HSE06 run on NiAs-type aluminum phosphide in P63/mmc, neutral V_{Al}, phosphorus-rich, 72 atoms/cell (remark: doubtful: it includes the strain energy of another functional's geometry) finished: ΔEf = 2.36 eV
rSCAN run on Ca5Ge3 in I4/mcm, Si_{Ge} (8-fold site), 1 out of 12 finished: density of states N(E) averaged over approximately EF ± 0.4 eV = 0.486 states/eV per atom
MS-PBEl run on MnB2GeO6 in R-3, Sn_{B}, 1 out of 8 (remark: doubtful: the moment doesn't fit the electron count, so bands are partly filled on this k-mesh) finished: total spin moment ms of the cell = 20.11 μB, largest local spin magnetic moment μ_spin = 4.595 μB
PBEsol run on HfPd3(0001) surface in R-3m, 18.3 Å thick layer finished: surface energy = 1.78 J/m^2
r2SCAN run on RhPt8Pd2(100) surface in C2/m, 20.3 Å thick layer finished: ⟨dNN⟩ = 2.720 Å, z_max − z_min of the slab's atomic positions = 19.64 Å, shortest interatomic distance = 2.672 Å
r2SCAN run on Ag4Al5 in C2/m, Pd substituting for Ag (next to 5 Ag and 7 Al), 1 in 12 finished: a-axis lattice constant = 9.143 Å, unit-cell parameter b = 3.069 Å, c = 11.20 Å, mean distance between the dopant and its 12 nearest neighbours = 2.813 Å, relative change in mean atomic volume = -1.127 %
r2SCAN+rVV10 run on ZrCo4Ge6(001) surface in I-42m, 4.3 Å thick layer finished: work function φ = 5.10 eV
r2SCAN+rVV10 run on Nb5CrCN5 in Pm, Ti_{Nb} (site 2 of 5), 1 out of 10 (remark: not the ground state) finished: density of states N(E) averaged over approximately EF ± 0.4 eV = 0.373 states/eV per atom, spin polarisation of the electronic states near the Fermi level = 6.42 %, total spin moment ms of the cell = 5.747 μB, largest local spin magnetic moment μ_spin = 2.722 μB
HISS run on TiCu2Ge in P4/mmm, neutral B_{i}, 32-atom simulation cell finished: density of states N(E) averaged over approximately EF ± 0.4 eV = 0.305 states/eV per atom
SevenNet-l3i5 (machine-learned potential) run on NbCo3 in R-3m finished: V/N = 12.1 Å³/atom
r2SCAN+D3(BJ)-ATM run on Ca3Pd2 in P4/mbm, neutral N interstitial, 30-atom cell finished: density of states N(E) averaged over approximately EF ± 0.4 eV = 0.370 states/eV per atom
MS0 run on NbMoN(11-20) surface in P3m1, 6.2 Å thick layer (remark: doubtful: it includes the strain energy of another functional's geometry) finished: surface energy = 2.13 J/m^2
HSE06 run on In3SeF7, neutral F vacancy (site 1 of 3) in a sheet, 33-atom cell, from the pure elements (remark: doubtful: it includes the strain energy of another functional's geometry) finished: ΔEf = 4.80 eV
PBEsol run on CaNiPt3O8 in R-3m, neutral Ca_{Pt}, 26-site supercell, all Δμ = 0 relative to the elemental phases finished: ΔEf = -3.66 eV
LDA run on germanium selenide in R-3m, 2D sheet, 1 layer thick (remark: doubtful) finished: electron affinity (EA) = 3.45 eV; vs observed: GeSe (Pnma): electron affinity 4.27 eV (ionisation energy less the band gap)
mBEEF run on Cu2BiInSe4 in I-42m, Sb substituting for Bi, 1 in 4 (remark: doubtful: it includes the strain energy of another functional's geometry) finished: energy of substitution = 0.45 eV
PBEsol run on radium oxide, (11-20)-cut slab, about 12 Å thick, with barium in place of the outermost radium finished: electron affinity (EA) = 0.79 eV
DD-r2SCANH run on zincblende gallium phosphide, As_{Ga}, 1 out of 16 finished: calculated largest Eg near the Fermi energy = 1.076 eV, calculated gap between the highest occupied and lowest unoccupied levels = 1.076 eV; vs observed: undoped GaP (F-43m): band gap 2.26 eV (approximate)
r2SCAN run on CrF5 in Pbcm finished: largest local spin magnetic moment μ_spin = 0.881 μB
GW (G0W0@PBEsol) run on CaAgRhH6 in F-43m, Ir substituting for Rh, 1 in 4 finished: calculated largest Eg near the Fermi energy = 3.464 eV, calculated gap between the highest occupied and lowest unoccupied levels = 3.464 eV
PBEsol run on CrTi3C2N2 in P4mm finished: a-axis lattice constant = 2.986 Å, c = 8.399 Å
HSE06 run on lead selenate in P21/c finished: V/N = 15.4 Å³/atom; vs observed: volume 14.95 Å³/atom (diffraction)
vdW-DF3-opt1 run on TiMoGe4, (110)-cut slab, film thickness ~8 Å, plane indexed on the ordered lattice finished: density of states N(E) averaged over approximately EF ± 0.2 eV = 0.592 states/eV per atom
HSE06 run on Zr2AuZn in I4/mmm, neutral V_{Zn}, 32-atom simulation cell finished: density of states N(E) averaged over approximately EF ± 0.4 eV = 0.809 states/eV per atom